{"formula": "PtNi2", "sg": "I4/mmm, No. 139", "case": "+1.6% [110] uniaxial strain", "xc": "LDA", "magnetization M [Bohr magnetons per atom]": 0.5}
{"formula": "ordered AgI0.75Cl0.25", "sg": "Pm-3m, No. 221", "xc": "PBE+D3", "electron band mass [m₀]": 0.30}
{"formula": "CsKAgBiBr6", "sg": "F-43m, No. 216", "xc": "GLLB-SC", "calculated direct band gap [eV]": 3.352}
{"formula": "Au3Ag3Sn2", "sg": "Pmm2, No. 25", "case": "5 GPa", "xc": "GGA-PBEsol", "D(E) averaged from about 0.2 eV below to about 0.2 eV above EF [states/eV per atom]": 0.306}
{"formula": "ordered Ta0.4Nb0.6N", "sg": "R-3m, No. 166", "case": "5 GPa", "xc": "r²SCAN", "volume per atom [Å^3/atom]": 11}
{"formula": "GeSi3O8", "sg": "C2", "xc": "SevenNet-0 (machine-learned potential)", "volume per atom [Å^3/atom]": 15}
{"formula": "NiAsTe", "sg": "Immm, No. 71", "xc": "PET-OMat-S (machine-learned potential)", "remark": "doubtful: it relaxed to a cell whose proportions differ from the given one's by over 8%", "volume per atom [Å^3/atom]": 19}
{"formula": "B2 RuGa", "sg": "Pm-3m", "xc": "GGA-PBEsol", "remark": "without LO-TO splitting", "ω_max(Γ) [cm^-1]": 223}
{"formula": "Si2GeO6", "sg": "C222", "case": "at 5 GPa", "xc": "r²SCAN", "remark": "doubtful", "directional harmonic mean hole mass ⟨1/mh*⟩⁻¹ [m₀]": 2.667}
{"formula": "Co2PtAl", "sg": "Pmmm", "case": "+0.8% biaxial strain in the (100) plane", "xc": "GGA-PBEsol", "lattice constant a [Å]": 2.642, "lattice parameter b [Å]": 3.625, "c lattice constant [Å]": 5.172, "crystallographic density Dx [g/cc]": 11.40, "average nearest-neighbor distance [Å]": 2.524, "minimum distance from Co to its nearest neighbors [Å]": 2.475}
{"formula": "LaFePtGe2", "sg": "I-4m2", "case": "+3% biaxial strain in the (001) plane", "xc": "GGA-PBE", "lattice constant a [Å]": 4.451, "c lattice constant [Å]": 9.952, "crystallographic density Dx [g/cc]": 9.012, "average nearest-neighbor distance [Å]": 2.680, "minimum distance from Ge to its nearest neighbors [Å]": 2.515, "distance from Ge to its farthest first-shell neighbor [Å]": 2.633}
{"formula": "CrOCl (chromium(III) oxychloride)", "case": "freestanding sheet", "xc": "GGA-PBEsol", "largest single-site spin moment (m_max) [Bohr magnetons]": 2.692}
{"formula": "cubic tantalum nitride", "xc": "GGA-PBE", "volume per atom [Å^3/atom]": 11, "measured": "TaN (P6/mmm): volume = 11.31 Å³/atom (diffraction)"}
{"formula": "PtNi3Si4", "sg": "Pm, No. 6", "case": "(100) plane strained biaxially by -0.5%", "xc": "PET-OMat-S (machine-learned potential)", "volume per atom [Å^3/atom]": 13}
{"formula": "In2Mn2O7", "sg": "Fd-3m, No. 227", "case": "ferromagnetic", "xc": "GGA-PBEsol", "volume per atom [Å^3/atom]": 10}
{"formula": "Ga2AlP3", "sg": "P3m1, No. 156", "xc": "LDA", "directional harmonic mean hole mass ⟨1/mh*⟩⁻¹ [m₀]": 0.301}
{"formula": "Ba2PbHfO6", "sg": "Fm-3m, No. 225", "case": "cell parameters taken from Ba2PbTiO6", "xc": "GGA-PBEsol", "remark": "doubtful", "directional harmonic mean hole mass ⟨1/mh*⟩⁻¹ [m₀]": 0.660}
{"formula": "C (carbon)", "case": "freestanding sheet, biaxial strain ε∥ = -0.5%", "xc": "HSE", "remark": "doubtful", "work function φ [eV]": 4.2}
{"formula": "AlSe", "case": "sheet", "xc": "GGA-PBEsol", "EA [eV]": 3.6}
{"formula": "Sc3CuS3Te2", "sg": "P-62m", "xc": "LDA", "ΔEf [eV per atom]": -1.0}
{"formula": "CoPdSi2", "sg": "P4/mmm, No. 123", "xc": "PET-OMat-S (machine-learned potential)", "lowest q = 0 optical phonon frequency ν_opt (minus sign if imaginary) [cm^-1]": 36.74}
{"formula": "Sr3HfTiO7", "sg": "I4mm", "case": "+0.75% uniaxial strain along [001]", "xc": "GGA-PBEsol", "strain-induced change in total energy [meV per atom]": 0.503, "σ (uniaxial, tension positive) [GPa]": 1.742}
{"formula": "YScAl2N4", "sg": "Pmm2, No. 25", "xc": "LDA", "electron band mass [m₀]": 0.34}
{"formula": "Ga2CO", "sg": "P-6m2", "xc": "SevenNet-l3i5 (machine-learned potential)", "Voigt–Reuss–Hill shear modulus [GPa]": 60.89, "E_Hill [GPa]": 162.8, "second-order elastic constant C11 [GPa]": 245.1, "second-order elastic constant C12 [GPa]": 151.0, "second-order elastic constant C13 [GPa]": 119.8, "second-order elastic constant C33 [GPa]": 226.9}